When orthorhombic La3Pd(110) surface [No. 63] (d_slab = 7.3 Å) is calculated with DFT-HSE06, the calculated E_g is 0.00 eV.
When rhombohedral Y4PdZn2Al [No. 166] is calculated with HSEsol, the calculated E_g is 0.00 eV.
When tetragonal Mg2ZrRh [No. 139] is calculated with DFT (LDA), the calculated E_g is 0.00 eV.
When monoclinic Mg3Y4Co2 [No. 10] is calculated with DFT-HSE06, the calculated E_g is 0.00 eV.
When orthorhombic Zr2Ni2In(100) surface [No. 65] (d_slab = 7.8 Å) is calculated with DFT-HSE06, the calculated E_g is 0.00 eV.
We ran HSE12s+SOC on hexagonal HfZr2(10-11) surface [No. 191] (d_slab = 10.0 Å) and found that its calculated E_g is 0.00 eV. Experimentally, bulk HfZr2 (phase not stated) has a band gap of 0 eV (a metal, no gap).
We ran DFT-HSE06 on tetragonal AgSbH4F2 [No. 139] and found that its calculated E_g is 0.00 eV.
When orthorhombic AuCu3 [No. 47] is calculated with r²SCAN+rVV10+SOC, the calculated E_g is 0.00 eV. Experiment gives AuCu3 (Fm-3m) a band gap of 0 eV (a metal, no gap).
When trigonal NaLiZnO2 [No. 156] is calculated with DFT-HSE06, the calculated E_g is 3.42 eV.
When tetragonal Zr5Pt3 [No. 115] is calculated with DFT-HSE06, the calculated E_g is 0.00 eV. Experimentally, Zr5Pt3 (P63/mcm) has a band gap of 0 eV (a metal, no gap).
When the (11-20) surface of CoPt2Ni [R-3m] (4.0 Å film) is calculated with HISS, the calculated E_g is 0.00 eV.
When orthorhombic Co5Al3Ga3 [No. 44] is calculated with DFT-r2SCAN, the calculated E_g is 0.00 eV.
We ran DFT-PBEsol on monoclinic Ta2Nb9(001) surface [No. 12] (d_slab = 18.6 Å) and found that its calculated E_g is 0.00 eV.
We ran DFT-r2SCAN on monoclinic BaAgI3 [No. 12] and found that its calculated E_g is 3.27 eV.
When tetragonal LaNiSiN(100) surface [No. 129] (d_slab = 7.6 Å) is calculated with DFT-HSE06, the calculated E_g is 0.00 eV.
When cubic CdPo(110) surface [No. 216] (d_slab = 9.5 Å) is calculated with r²SCAN+D3(BJ), the calculated E_g is 1.07 eV.
We ran HISS on orthorhombic PbSbO2I(100) surface [No. 63] (d_slab = 11.5 Å) and found that its calculated E_g is 2.66 eV. In the lab, bulk PbSbO2I (alloy, I4/mmm) shows a band gap of 2.48 eV (UV/Vis diffuse reflectance).
We ran DFT-HSE06 on hexagonal HfCo6Si6(10-11) surface [No. 191] (d_slab = 3.7 Å) and found that its calculated E_g is 0.00 eV.
When cubic K2NaCrF6 [No. 225] is calculated with DFT-HSE06, the calculated E_g is 5.89 eV.
We ran DD-RSH-CAM on rhombohedral PbTa2V2O11 [No. 166] and found that its calculated E_g is 5.22 eV. Experimentally, PbTa2V2O11 (Cm) has a band gap of 2.24 eV (powder, UV-vis diffuse reflectance).
When orthorhombic NaIO3 [No. 62] is calculated with DFT-HSE06, the calculated E_g is 5.24 eV.
We ran HISS on trigonal Au3Ag3In2 [No. 156] and found that its calculated E_g is 0.00 eV.
When trigonal Pd2TeSe6(0001) surface [No. 162] (d_slab = 9.7 Å) is calculated with HISS, the calculated E_g is 0.00 eV.
We ran MS0 on tetragonal Ba2AgSbO6 [No. 87] and found that its calculated E_g is 1.34 eV.